Simulation summary

- tetragonal B7N4P3 [I-4m2]: r2SCAN (remark: without LO-TO splitting) highest zone-center phonon 1075 cm⁻¹
- PtPb2 [Fm-3m]: LDA (remark: without LO-TO splitting) highest zone-center phonon 111 cm⁻¹
- CdGa2O4 [P-42m], -1.2% biaxial strain in the (001) plane: PBEsol (remark: without LO-TO splitting) highest zone-center phonon 666 cm⁻¹
- tetragonal MgCu4P2 [P4_2/mnm], biaxially strained by -1.6% in the (001) plane: SevenNet-0 (machine-learned potential) (remark: without LO-TO splitting) highest zone-center phonon 358 cm⁻¹
- NaSnH [P21/m]: PBEsol (remark: without LO-TO splitting) highest zone-center phonon 1377 cm⁻¹
- monoclinic Ti4Ga3Si5 [Cm]: PET-OMat-S (machine-learned potential) (remark: without LO-TO splitting) highest zone-center phonon 370 cm⁻¹
- orthorhombic CsCuS [Cmcm], +2.4% axial strain along [010] at fixed cross-section: r2SCAN (remark: without LO-TO splitting) highest zone-center phonon 416 cm⁻¹
- rhombohedral MgCdHg3S5 [R3m], biaxially strained by -3% in the (10-10) plane: PBEsol (remark: without LO-TO splitting) highest zone-center phonon 362 cm⁻¹
- tetragonal CoAu3 [P4/mmm]: PBEsol (remark: not the ground state; without LO-TO splitting) highest zone-center phonon 214 cm⁻¹
- tetragonal ZnGa2GeN4 [I-42m]: PBEsol (remark: without LO-TO splitting) highest zone-center phonon 713 cm⁻¹
- tetragonal MgHg4STe4 [I-4m2]: N12 (remark: without LO-TO splitting) highest zone-center phonon 268 cm⁻¹
- orthorhombic Be2Cd2STe3 [Pmm2]: PET-MAD-S 1.6 (machine-learned potential) (remark: without LO-TO splitting) highest zone-center phonon 484 cm⁻¹
- orthorhombic Li3NbSe2Te2 [Cmm2]: HISS (remark: without LO-TO splitting) highest zone-center phonon 400 cm⁻¹
- AgMgAsS4 [I-4]: MACE-MPA-0 (machine-learned potential) (remark: without LO-TO splitting) highest zone-center phonon 351 cm⁻¹
- tetragonal LiAgGa2S4 [I-42m], +2.4% biaxial (001) strain at constant perpendicular cell length: SevenNet-l3i5 (machine-learned potential) (remark: without LO-TO splitting) highest zone-center phonon 340 cm⁻¹
- chalcostibite copper antimony disulfide: PBEsol (remark: without LO-TO splitting) highest zone-center phonon 343 cm⁻¹; vs experimental value: CuSbS2 (chalcostibite, Pnma): highest zone-centre phonon = 335 cm⁻¹ (film, Raman)